First-principles data

DFT (PBEsol) predicts that CdPb₂S₃ in #71 has an atomic volume of 23.7 Å³/atom.
rSCAN gives Ti₂WB₆ in #166 an atomic volume of 8.5 Å³/atom.
DFT (r2SCAN) predicts that Ga₄B₂N₄AsP in #8 has an atomic volume of 11.9 Å³/atom.
Measurements on unstrained YSi2 (P6/mmm) find a volume of 17.71 Å³/atom (diffraction). DFT (r2SCAN) gives ThSi2-type yttrium disilicide in #141 (uniaxial strain ∥ [100]: +3%) an atomic volume of 19.3 Å³/atom.
EAM (force field) gives Zr₈Co₂CuNi in #89 an atomic volume of 18.1 Å³/atom.
optPBE-vdW gives Ta₂Ru₃VN₆ in #187 an atomic volume of 10.6 Å³/atom.
SevenNet-0 (machine-learned potential) predicts that MgCdHg4Te6 in P3m1 has an atomic volume of 36.4 Å³/atom.
rVV10 predicts that CaAgSeCl in #166 has an atomic volume of 24.8 Å³/atom.
r²SCAN+D3(BJ) gives Ti₂HgCl₄ in #12 (at 1.5 gigapascals) an atomic volume of 22.6 Å³/atom.
hybrid DFT (HSE06) gives ZrMo in #129 an atomic volume of 18.8 Å³/atom.
DFT (r2SCAN) predicts that HfTeF2 in R3m has an atomic volume of 16.3 Å³/atom.
In the lab, unstrained KYS2 (R-3m) shows a volume of 25.54 Å³/atom (293 K, diffraction). DFT (r2SCAN) predicts that KYS₂ in #166 (-1% (11-20) biaxial strain) has an atomic volume of 25.5 Å³/atom.